ordered InAs0.4Sb0.6 [I-4m2, No. 119]
functional: PET-OMAD-S (machine-learned potential)
average volume per atom: 32.0 A^3/atom

Sc6Cr2InS3 [C2/m]
functional: r2SCAN
remark: not the ground state
average volume per atom: 20.3 A^3/atom

InSbS3 [Cmc21, No. 36]
functional: rVV10
average volume per atom: 24.8 A^3/atom

CaMgAgY [F-43m, No. 216], +3.6% [110] uniaxial strain
functional: PBEsol
average volume per atom: 25.7 A^3/atom

ordered SnS0.5Te0.5 [Cm, No. 8]
functional: BLYP
remark: doubtful: it relaxed to a cell whose proportions differ from the given one's by over 8%
average volume per atom: 34.2 A^3/atom

YInOSe2 [P4/nmm, No. 129]
functional: AM05
average volume per atom: 20.8 A^3/atom

NiAgAl2 [R3m]
functional: HSE12s+SOC
average volume per atom: 14.8 A^3/atom

Li2CdZnP2 [R3m, No. 160]
functional: PBEsol
average volume per atom: 16.8 A^3/atom

B4CO4 [I-4, No. 82]
functional: HISS
average volume per atom: 6.5 A^3/atom

ordered Na0.25Li0.75H [Pm-3m, No. 221]
functional: LDA
average volume per atom: 9.1 A^3/atom

Al3As2N [Cmc21, No. 36]
functional: r²SCAN+rVV10
average volume per atom: 17.5 A^3/atom

lithium niobite (LiNbO2), (11-20)-plane biaxial strain: +0.8%
functional: r2SCAN
average volume per atom: 9.6 A^3/atom
measured: unstrained LiNbO2 (P63/mmc): volume = 9.66 Å³/atom (diffraction)

WTa2V3C3 [P3m1, No. 156]
functional: r2SCAN
average volume per atom: 12.1 A^3/atom

InN [P63/mmc, No. 194]
functional: HSE06
average volume per atom: 12.8 A^3/atom
measured: InN (P63mc): volume = 15.39 Å³/atom (diffraction)

SrCaNI [P-3m1, No. 164]
functional: AM05
average volume per atom: 24.4 A^3/atom

MgZn2O3 [Imm2]
functional: r2SCAN
average volume per atom: 11.8 A^3/atom

ordered Sc0.5Al0.5N [R3m, No. 160], at 8 GPa
functional: PET-OMat-S (machine-learned potential)
average volume per atom: 12.1 A^3/atom

Ag2Ga2STe3 [C2, No. 5], at 4.5 GPa
functional: HISS+SOC
average volume per atom: 26.0 A^3/atom

Mg2CdHg4S7 [R3m, No. 160], (0001)-plane biaxial strain: +1.5%
functional: r2SCAN
average volume per atom: 25.4 A^3/atom

chalcopyrite AgTlSe2 [I-42d, No. 122], (100)-plane biaxial strain: -0.75%
functional: CAM-B3LYP
average volume per atom: 29.4 A^3/atom
measured: unstrained AgTlSe2 (P-31m): volume = 28.01 Å³/atom (diffraction)

B4P2AsSb [P3m1]
functional: HSE06
average volume per atom: 13.6 A^3/atom

CaCd2O3 [P-3m1, No. 164]
functional: r2SCAN
average volume per atom: 13.4 A^3/atom

Mg2LaZnP3 [P63/mmc, No. 194]
functional: CAM-B3LYP
average volume per atom: 22.8 A^3/atom

MnP-type NiSi [Pnma], -2% uniaxial strain along [100]
functional: HSE06
average volume per atom: 11.7 A^3/atom
measured: unstrained NiSi (Pnma): volume = 12.09 Å³/atom (diffraction)